{"compound": "SSiZr", "space_group": "P4/nmm, no. 129", "method": "revPBE", "remark": "without LO-TO splitting", "highest zone-center phonon [cm-1]": 345, "experiment": "highest zone-centre phonon = 347 cm⁻¹ (tetragonal PbFCl-type, single crystal, 300 K, Raman spectroscopy)"}
{"compound": "AgInLa2Sb4", "space_group": "P-4m2, no. 115", "method": "LAK", "volume [Å³/atom]": 30.0}
{"compound": "CuMg2O3", "space_group": "Immm, no. 71", "method": "RPBE+D3", "density of states within about 0.2 eV of the Fermi level [states/eV per atom]": 0.472, "spin polarisation near the Fermi level [%]": -78.61, "largest spin moment on one atom [μB]": 0.593}
{"compound": "MoSSeTe2W", "space_group": "P3m1, no. 156", "system": "+1.5% biaxial (0001) strain at constant perpendicular cell length", "method": "GGA-PBEsol", "remark": "doubtful: it includes the strain energy of another functional's geometry", "energy relative to the unstrained cell [meV/atom]": 7.157}
{"compound": "AlAsBN", "space_group": "Pmm2, no. 25", "method": "PBE+D3(BJ)", "formation energy [eV/atom]": -0.26}
{"compound": "GeCO4", "space_group": "Cc", "method": "RPBE", "calculated smallest direct gap [eV]": 3.821}
{"compound": "NbSi8W3", "space_group": "P2/m, no. 10", "method": "GGA-PBEsol", "density of states within about 0.4 eV of the Fermi level [states/eV per atom]": 0.228}
{"compound": "CuC5N3H4S", "space_group": "P21, no. 4", "method": "r²SCAN+D3(BJ)", "hole mass (harmonic mean over directions) [m_e]": 1.663}
{"compound": "NiSi", "space_group": "Pmmn, no. 59", "method": "GGA-PBE", "lattice constant c [Å]": 4.721, "density [g/cm³]": 6.153, "mean distance to the nearest neighbour [Å]": 2.357, "experiment": "c = 4.698 Å (powder XRD, on the paper's own axes); NiSi (Pnma): density = 5.99 g/cm³"}
{"compound": "L12 TiPt3", "space_group": "Pm-3m", "method": "DFT-LDA", "mean Fermi velocity [10⁵ m/s]": 2.749}
{"compound": "AgCr2CuO4", "space_group": "C2/m, no. 12", "method": "DFT-LDA", "formation energy [eV/atom]": -1.58}
{"compound": "Au2CuIn", "space_group": "Pmmm, no. 47", "method": "PET-OMat-S (machine-learned potential)", "shear modulus (Hill average) [GPa]": 19.53, "Young's modulus (Hill average) [GPa]": 55.13, "Poisson's ratio (Hill average)": 0.412, "longitudinal speed of sound in a polycrystal [km/s]": 3.093, "transverse speed of sound in a polycrystal [km/s]": 1.198, "elastic Debye temperature [K]": 155.9}